Calculated properties

hexagonal CdSe by PBE+D3(BJ) -> cell length a 4.327 Å, lattice parameter c 7.071 Å, mass per unit volume 5.544 g cm⁻³, mean nearest-neighbour distance 2.649 Å, minimum distance from Cd to any other atom 2.649 Å [expt.: a = 6.05 Å, density = 5.66 g/cm³]
hexagonal Mg4LiAs3 in #187 by PET-OMAD-S (machine-learned potential) -> frequency of the lowest Γ-point optical mode (negative values denote imaginary frequencies) -282.4 cm-1
Mo2S2SeTe in P3m1, +1% uniaxial strain along [11-20] by HSE06 hybrid DFT -> calculated bandgap 0.68 eV
orthorhombic MnS in #36, +0.75% strain applied along the [100] axis by DFT (PBEsol) -> directionally averaged hole effective mass (harmonic mean) 1.123 m_0, largest atomic spin magnetic moment 3.783 Bohr magnetons, energy relative to the unstrained structure 0.132 meV per atom, axial stress under uniaxial loading (tensile positive) 0.430 GPa [expt.: unstrained MnS (α, Fm-3m): ordered moment = 5 μB (for Mn, 4.2 K)]
trigonal Hg2Cd4SSe5 in #156, -0.5% strain applied along the [0001] axis by r2SCAN meta-GGA -> average volume per atom 28.5 Å³/atom
Al5GaWO12 in P1 by HSE06@PBE -> calculated direct band gap 4.856 eV
orthorhombic AlYO3 in #74 by DFT (PBE) -> electron effective mass m* 0.81 m_0
tetragonal PbMg in #123, ε_biax = +3.6% in the (001) plane by SevenNet-0 (machine-learned potential) (remark: doubtful: it relaxed to a cell whose proportions differ from the given one's by over 8%) -> frequency of the lowest Γ-point optical mode (negative values denote imaginary frequencies) 115.4 cm-1
3C-SiC, +1.5% shear deformation between [001] and [110] by DFT-LDA -> energy relative to the unstrained structure 1.790 meV per atom, shear stress 3.781 GPa
CrTaC2 in P4/mmm by DFT (PBE) -> frequency of the lowest Γ-point optical mode (negative values denote imaginary frequencies) 162.3 cm-1
rhombohedral AlGaAsSb in #160 by PBE+D4 (remark: doubtful) -> C44 30.37 GPa, VRH Poisson's ratio 0.269, calculated Vickers hardness (empirical relation) 4.846 GPa, polycrystalline longitudinal sound velocity 4.660 km/s, polycrystalline shear wave velocity 2.621 km/s, ΘD (elastic) 292.8 K
rhombohedral AlInAsSb in #160 by DFT (PBE) -> formation energy from the elements -0.23 eV per atom
monoclinic Al3As2Sb in #8 by DFT (PBEsol) -> average volume per atom 24.9 Å³/atom
YB6 in Pm-3m by DFT (PBEsol) -> B0 178 GPa [expt.: bulk modulus = 165.9 GPa (cubic CaB6-type, 300 K, synchrotron X-ray diffraction in diamond anvil cell)]
cubic LaC6 in #221 by DFT (PBEsol) -> formation energy from the elements 1.83 eV per atom
V3GeSe8, ultrathin sheet by DFT-LDA (remark: doubtful) -> workfunction 5.43 eV
tetragonal Al2GaFe in #136 by DFT (PBE) -> formation energy from the elements -0.31 eV per atom
monoclinic ordered Ta0.25Nb0.75S2 in #10 by PBE+D3(BJ) -> electronic density of states near the Fermi level (within about 0.4 eV) 0.477 states/eV per atom
Zr2CSn MAX phase in #194, ε_biax = -1.5% in the (0001) plane by PET-OMat-S (machine-learned potential) -> average volume per atom 17.8 Å³/atom
Sn2SeS3, sheet by DFT (PBE) -> conduction band minimum below the vacuum level 5.30 eV
orthorhombic CrInO3 in #33 by PW91 -> calculated bandgap 0.58 eV
Cd2BiTaO6 in R-3 by DFT (PBE) -> formation energy from the elements -1.71 eV per atom
rhombohedral NbTaLi2O6 in #146 by DFT (PBE) -> frequency of the lowest Γ-point optical mode (negative values denote imaginary frequencies) 139.0 cm-1
monoclinic ordered AlP0.5As0.5 in #6, lattice fixed to that of Ga2PAs by DFT (PBEsol) -> frequency of the lowest Γ-point optical mode (negative values denote imaginary frequencies) 67.56 cm-1